Calculated properties

| formula | symmetry | system | experimental value | functional | remark | volume [A^3/atom] |
|---|---|---|---|---|---|---|
| tetragonal ordered Cd0.6Hg0.4Te | I-4m2 | - | - | Stillinger-Weber (force field) | - | 33.9 |
| MnP-type nickel monosilicide | Pnma | under uniaxial strain of -3% in the [001] direction | unstrained NiSi (Pnma): volume = 12.10 Å³/atom (diffraction) | PET-OMAD-S (machine-learned potential) | - | 11.7 |
| rhombohedral Li2TlAsCl6 | R-3 | - | - | HSE06 | - | 27.1 |
| Hf2V2N3 | Imm2 | - | - | PBEsol | - | 11.3 |
| TiNbGe | P-62m | - | - | r2SCAN | - | 16.4 |
| orthorhombic Al3BP3As | Pmm2 | -1% (001) biaxial strain | - | r2SCAN | - | 18.4 |
| orthorhombic TiSi3O8 | Cmmm | - | - | vdW-DF2 | - | 9.0 |
| tetragonal ZrIn2Ga intermetallic | I4/mmm | at 1.5 GPa | - | r2SCAN-L | - | 20.5 |
| 4H-carborundum | - | at 2.5 GPa | SiC (R3m) at ambient pressure: volume = 10.35 Å³/atom (diffraction) | PET-OMAD-S (machine-learned potential) | - | 10.2 |
| orthorhombic vanadium chromium boride VCr3B2 | Fmm2 | - | - | r2SCAN+rVV10 | - | 9.5 |
| tetragonal palladium nickel germanide PdNiGe | P4/nmm | under uniaxial strain of +1% in the [001] direction | - | LDA | - | 13.0 |
| orthorhombic Y3SbSe2 | Immm | - | - | HSE06 | - | 25.7 |
| cubic titanium osmium telluride TiOsTe | F-43m | - | - | r2SCAN+rVV10 | - | 19.2 |
| rhombohedral ordered Ba0.5Sr0.5SO4 | R-3 | - | - | r2SCAN | - | 14.6 |
| Hf2Ti2N4SO | Amm2 | - | - | r2SCAN | - | 16.9 |
| monoclinic strontium calcium oxide SrCa5O6 | C2/m | -1% (001) biaxial strain | - | SevenNet-0 (machine-learned potential) | - | 14.5 |
| monoclinic AuSn2 intermetallic | C2/c | - | AuSn2 (Pbca): volume = 23.88 Å³/atom (diffraction) | PBEsol | - | 23.2 |
| monoclinic copper lead arsenide CuPb2As3 | Cc | - | - | MACE-MPA-0 (machine-learned potential) | - | 28.2 |
| cubic ordered MgS0.25Se0.75 | Pm-3m | under uniaxial strain of +1.6% in the [110] direction | - | r2SCAN | - | 19.9 |
| monoclinic Sr2CaIn3Bi6 intermetallic | C2/m | - | - | HISS+SOC | - | 31.0 |
| rhombohedral ordered In0.5Ga0.5N | R-3m | +1.6% (10-10) biaxial strain | - | r2SCAN | - | 11.3 |
| BeTe | P-3m1 | - | - | SCAN+rVV10 | - | 23.6 |
| trigonal ordered CdSe0.25Te0.75 | P3m1 | - | - | r2SCAN | - | 33.6 |
| ZrNb2 | Fmmm | - | - | PBEsol | doubtful: it relaxed to a cell whose proportions differ from the given one's by over 8% | 19.0 |
| Li2Mg2InGaO6 | C2 | - | - | SG4 | - | 9.6 |
| hexagonal HfZrCSb | P63mc | - | - | PET-OMat-S (machine-learned potential) | - | 17.8 |
| cubic Cs2RbPF6 | Fm-3m | - | - | HSE12s+SOC | - | 20.3 |
| PbGeSi6 | Amm2 | - | - | PET-OMat-S (machine-learned potential) | - | 23.0 |
| AlGa3P2As2 | P3m1 | at 4 GPa | - | PBEsol | - | 20.4 |
| InGa3AsBi3 | Amm2 | - | - | r2SCAN | - | 31.1 |
| SnGe12Si3 | P3m1 | -1.5% biaxial strain in the (0001) plane | - | r2SCAN | - | 22.4 |
| monoclinic ordered Ga0.5Al0.5As | P2/m | - | - | GFN1-xTB (tight binding) | - | 24.4 |